Simulation summary

Crystal; Space group; expt.; Method; Result
LuLiGe2O6; P312, no. 149; -; r²SCAN; net moment 0.00 μB/atom
Cs2ThCl6; P-3m1; -; r2SCAN0; net moment 0.00 μB/atom
NiCN2 (nickel cyanamide); Pnnm, no. 58; NiCN2 (P63/mmc): volume 9.98 Å³/atom (293 K, diffraction); r²SCAN; volume 9.5 Å³/atom
BiMnO3 (bismuth manganese trioxide); P4mm, no. 99; -; r2SCAN+rVV10; volume 12.1 Å³/atom
LiRbBr2; Cmcm, no. 63; -; r2SCAN+rVV10; "density 3.42 g/cm³; energy above competing phases -2 meV/atom; cohesive energy 3.22 eV/atom"
AlNa3As2; Ibam, no. 72; -; HSE06; theoretical band gap 1.65 eV
ZrYLiO4; Pmc21, no. 26; -; r²SCAN; "density 4.56 g/cm³; energy above competing phases 73 meV/atom; cohesive energy 6.64 eV/atom"
BaPbSiO6Se; Cm, no. 8; -; HSE06; theoretical band gap 4.50 eV